Computed values

## MgVO$_3$ in Cmcm, pH: 7
a Pourbaix diagram (r2SCAN, with tabulated energies of ions and oxides) results
driving force to decompose in water at pH 7 and 1.23 V: 0.28 eV per atom
share of its atoms other than O and H that dissolve or leave as gas at pH 7 and 1.23 V: 100 %
volume of the solids with oxygen that it turns into at pH 7 and 1.23 V, over its own: 0.0

## double perovskite lanthanum magnesium titanate, pH: 7
a Pourbaix diagram (r2SCAN, with tabulated energies of ions and oxides) results
driving force to decompose in water at pH 7 and 1.23 V: 0.16 eV per atom
share of its atoms other than O and H that dissolve or leave as gas at pH 7 and 1.23 V: 75 %
volume of the solids with oxygen that it turns into at pH 7 and 1.23 V, over its own: 0.3